DFT results

| Formula | Space group | Case | experiment | Theory | Remark | Result |
|---|---|---|---|---|---|---|
| Ga2 Hf1 Pd4 Sc1 | P-6m2, no. 187 | point defect Zr<sub>Hf</sub>, sublattice concentration 1/4 | - | DFT (PBEsol) | - | DOS within ~0.4 eV of E<sub>F</sub> 0.541 states/eV per atom |
| Ba1 Cu2 Se2 | P-3m1, no. 164 | (11-20) surface plane, 6.3 Å thick layer | bulk Ba1 Cu2 Se2 (Pnma): band gap 1.63 eV (diffuse reflectance) | DFT (PBEsol) | - | calculated direct gap E<sub>g</sub>,dir 1.084 eV |
| Zr5Pb3Te | P63/mcm | neutral Zr vacancy (8-fold site), 36-atom cell | - | DFT (PBEsol) | - | DOS within ~0.4 eV of E<sub>F</sub> 0.603 states/eV per atom |
| D022 TiAl<sub>3</sub> | - | point defect Ta<sub>Ti</sub>, sublattice concentration 1/9 | - | DFT (PBEsol) | - | DOS within ~0.4 eV of E<sub>F</sub> 0.419 states/eV per atom |
| Cd2 Nb2 O7 | C2/m, no. 12 | - | - | HSE06 hybrid DFT | - | absorption edge at α = 10 μm⁻¹ 5.060 eV; spectral reflectance at 589 nm 10.61 %; index of refraction n for 589 nm light 1.966; extinction coefficient at 589 nm 0.000; index of refraction n for 193 nm light 2.351; extinction coefficient at 193 nm 0.755 |
| C5 O1 Zr6 | C2/m, no. 12 | - | - | HSE06 hybrid DFT | - | average volume per atom 12.7 Å³ per atom |
| Na1 Rh1 S2 | P-3m1, no. 164 | - | - | PBEsol+DMFT | - | largest paramagnetic-state d-shell local moment at long times 0.021 Bohr magnetons; maximum short-time (τ = 0) d-shell moment 1.158 Bohr magnetons |
| Sc4PtCu2Ga | R-3m | W substituting for Sc (14-fold site), 1 in 16 | - | DFT (PBEsol) | - | substitution energy 2.60 eV |
| D024 TiPt3 | P63/mmc | - | - | optB86b-vdW | doubtful: the average over energy may be far from the value at the Fermi level itself, and can even change the other way | DOS within ~0.4 eV of E<sub>F</sub> 0.598 states/eV per atom |
| C2 Cr4 Ge1 P1 | P-6m2, no. 187 | - | - | DFT (PBEsol) | - | DOS within ~0.4 eV of E<sub>F</sub> 0.920 states/eV per atom; degree of spin polarisation around E<sub>F</sub> 8.97 %; maximum atom-resolved spin moment 0.582 Bohr magnetons |
| NaTl2AlF6 | Fm-3m | Zn substituting for Tl, 1 in 8 | - | DFT-LDA | doubtful: it includes the strain energy of another functional's geometry | substitution energy 2.40 eV |
| Co2 Cu1 Ni3 | P-3m1, no. 164 | point defect V<sub>Cu</sub><sup>0</sup>, vs. pure elements, 36 atoms/cell | - | r2SCAN meta-GGA | - | formation energy E<sub>f</sub> 1.44 eV |